Simulation summary

## cubic CuZn$_{2}$Zr (space group F$\bar{4}$3m)
r2SCAN results
room-temperature resistivity: 20 μΩ cm

## MgSc2Sn (space group P4/mmm)
r2SCAN results
crystallographic density D$_{x}$: 4.355 g/cm3
mean NN distance: 3.130 angstrom
lattice parameter a: 4.539 angstrom
lattice parameter c: 4.310 angstrom
mean distance between the tin site and the 12 closest atoms: 3.157 angstrom

## monoclinic NaSSb (space group P2$_{1}$/m)
rSCAN results
remark: doubtful: it includes the strain energy of another functional's geometry
formation energy from the elements: -0.7 eV per atom

## rhombohedral Al$_{3}$Hf$_{2}$Ir (space group R$\bar{3}$m)
PBEsol results
remark: without LO-TO splitting
top zone-centre optical mode: 493 cm-1

## cubic InZr$_{3}$ (space group Pm$\bar{3}$n)
r2SCAN results
atomic volume: 22 Å^3/atom
experiment: InZr3 (Pm-3m): volume = 22.18 Å³/atom (diffraction)

## tetragonal Co$_{2}$Ga$_{3}$Ni (space group P4/mmm)
HSE06 results
average DOS within approximately ±0.4 eV of the Fermi level: 0.225 states/eV per atom

## tetragonal Cd$_{2}$HgS$_{2}$Te (space group I$\bar{4}$m2)
r2SCAN+rVV10 results
m$_{h}$* (harmonic average over directions): 0.177 m₀

## rhombohedral CaINSr (space group R$\bar{3}$m)
revTPSS results
atomic volume: 25 Å^3/atom

## orthorhombic Co$_{2}$GdIrPt$_{2}$ (space group Imma)
r2SCAN+SOC results
calculated VBM–CBM gap: 0.0 eV

## LaRuAsO (space group P4/nmm)
PET-OMat-S (machine-learned potential) results
atomic volume: 18 Å^3/atom

## cubic F$_{6}$PdTl$_{2}$ (space group Fm$\bar{3}$m), -2.25% uniaxial strain along [110], other dimensions held
LDA results
strain energy per atom: 1.909 meV per atom
σ (uniaxial, tension positive): -1.149 GPa

## LaYSbSe (space group P2/m)
HSE06 results
average DOS within approximately ±0.4 eV of the Fermi level: 0.360 states/eV per atom
polycrystalline shear modulus in the Voigt-Reuss-Hill approximation: 38.12 GPa
isotropic Young's modulus in the Voigt–Reuss–Hill (VRH) scheme: 96.05 GPa
highest Γ-point phonon frequency of the simulation cell: 182.7 cm-1
mixing energy relative to La$_{2}$SbSe and Y$_{2}$SbSe in the R$\bar{3}$m structure: 36.35 meV per atom
Hill-averaged Poisson ratio: 0.260

## Rb2AuInBr4 (space group P2/m)
PBEsol results
K$_{0}$: 10 GPa

## tetragonal BGa$_{3}$P$_{4}$ (space group P$\bar{4}$m2)
optB88-vdW results
frequency of the lowest Γ-point optical mode (negative values denote imaginary frequencies): 110.2 cm-1

## tetragonal Mg$_{2}$Pt$_{3}$Sc (space group P4/mmm)
HSE06 results
atomic volume: 16 Å^3/atom

## orthorhombic ClLiO$_{2}$ (space group Cmcm)
SevenNet-l3i5 (machine-learned potential) results
atomic volume: 15 Å^3/atom
experiment: ClLiO2 (P42/ncm): volume = 14.35 Å³/atom (293 K, diffraction)

## orthorhombic NO$_{2}$SrV (space group Ima2)
HSE06 results
atomic volume: 12 Å^3/atom

## monoclinic HfSe$_{2}$TaTe$_{2}$ (space group P2/m)
rev-vdW-DF2 results
frequency of the lowest Γ-point optical mode (negative values denote imaginary frequencies): 70.83 cm-1

## InGa2N2As (space group P3m1)
HISS results
average DOS within approximately ±0.2 eV of the Fermi level: 0.052 states/eV per atom

## monoclinic At$_{3}$Ca$_{5}$Sb$_{3}$Sr (space group Cm), at 6 GPa
r2SCAN results
frequency of the lowest Γ-point optical mode (negative values denote imaginary frequencies): 51.72 cm-1
orientationally averaged electronic relative permittivity ε$_{r}$,∞: 7.159
mean long-wavelength refractive index: 2.676

## cubic Fe$_{2}$NiSn (space group F$\bar{4}$3m)
optB88-vdW results
atomic volume: 14 Å^3/atom

## B4N2PAs (space group R3m), -1.5% uniaxial strain along [0001]
PET-MAD-S 1.6 (machine-learned potential) results
atomic volume: 9 Å^3/atom

## orthorhombic ScAlO$_{3}$ (scandium aluminate) (space group Pmc2$_{1}$), on the lattice of YAlO3
GW (G0W0@HSE06) results
calculated direct gap E$_{g}$,dir: 6.232 eV

## rhombohedral GaSb$_{3}$Se$_{4}$Te$_{2}$ (space group R3m), +1.6% biaxial strain in the (0001) plane, other dimensions held
r2SCAN+rVV10 results
mean NN distance: 2.824 angstrom
shortest Se–neighbor distance in the first coordination shell: 2.626 angstrom
longest Se–neighbour distance in the first coordination sphere: 2.811 angstrom